Calculated properties

## LiBeAl3Si33C36 (space group Cm)
r²SCAN results
bulk modulus: 220 GPa

## Ni2CsTe3 (space group #166)
r2SCAN+rVV10 results
bulk modulus: 27 GPa

## InAgS2 (space group #33)
r2SCAN+rVV10 results
bulk modulus: 62 GPa
measured: InAgS2 (chalcopyrite, I-42d): bulk modulus = 54.1 GPa

## Ru3GeSi2 (space group #51)
r²SCAN results
bulk modulus: 262 GPa

## Mo2TaTe5I (space group #59)
r2SCAN+rVV10 results
bulk modulus: 39 GPa

## Al2BeO4 (space group #148)
r²SCAN results
bulk modulus: 173 GPa
measured: Al2BeO4 (Pnma): bulk modulus = 242 GPa

## Ca(OH)2 (space group P-3m1)
r²SCAN results
bulk modulus: 38 GPa
measured: bulk modulus = 31.6 GPa (single crystal, Brillouin scattering)

## YbOHCl (space group #186)
r2SCAN+rVV10 results
bulk modulus: 52 GPa

## Pt3Ta2Se4S4 (space group #55)
r2SCAN+rVV10 results
bulk modulus: 35 GPa

## CaMgSe2 (space group R-3m)
r²SCAN results
bulk modulus: 58 GPa

## MnLuSm2O6 (space group #14)
r2SCAN+U results
bulk modulus: 142 GPa

## Hf5Ca3C5O3 (space group #123)
r²SCAN results
bulk modulus: 180 GPa

## BiNi2Te (space group #187)
r²SCAN results
bulk modulus: 105 GPa

## Al2Ru2CoTi (space group #164)
r²SCAN results
bulk modulus: 216 GPa

## PrCoGe (space group P4/nmm)
r²SCAN results
bulk modulus: 73 GPa

## GdAg14Cd6InSn6Te14Se14 (space group C2)
r2SCAN+rVV10 results
bulk modulus: 44 GPa

## Ta2Mn2Cu3O12 (space group #201)
r2SCAN+U results
bulk modulus: 233 GPa

## BeMn16Ca7As16 (space group #6)
r²SCAN results
bulk modulus: 59 GPa

## Bi4Ge3O12 (space group I-43d)
r²SCAN results
bulk modulus: 57 GPa

## Ti3Ni2Si3 (space group Cmcm)
r²SCAN results
bulk modulus: 176 GPa

## Zr5Sc3Li2N9 (space group #10)
r²SCAN results
bulk modulus: 200 GPa

## WTi7C8 (space group #225)
r²SCAN results
bulk modulus: 281 GPa

## Mg4As2Te (space group #194)
r²SCAN results
bulk modulus: 56 GPa

## GeSi2 (space group #74)
r²SCAN results
bulk modulus: 89 GPa